Calculated properties

According to WC, Cs2Au2ZnHgTe4 in C222, orthorhombic has a CBM effective mass of 0.29 mₑ.
At the r2SCAN level, Cu2NiPt in P4/mmm shows a formation energy per atom of -0.07 eV per atom.
At the MACE-MPA-0 (machine-learned potential) level, CoPdPt2Ni4Ge2Si2 in I4mm, tetragonal shows an atomic volume of 13.0 Å³ per atom.
According to PET-OMat-S (machine-learned potential), Cu2ZnSnS4 in I-4 has an atomic volume of 20.3 Å³ per atom. When it is measured, the volume is 20.02 Å³/atom (293 K, diffraction).
According to r2SCAN, Hf2InB2 in Cmmm has an electronic density of states near the Fermi level (within about 0.2 eV) of 0.297 states/eV per atom, an intraband plasma frequency ω_p (isotropic average) of 4.428 eV and a direction-averaged ρλ of 16.29 10⁻¹⁶ Ω m².
At the LDA level, Ba2ZrPbO6 in I4/m, tetragonal shows a CBM effective mass of 0.37 mₑ.
At the HSE12s+SOC level, Ti4ZrV3Ge4 in I-42m, tetragonal (remark: doubtful) shows a mixing energy relative to TiVGe and TiZrGe in the P4/nmm structure of 33.26 meV atom⁻¹.
According to PET-OMat-S (machine-learned potential), Ba2TiS2Te2 in I4/mmm, tetragonal has an atomic volume of 30.0 Å³ per atom.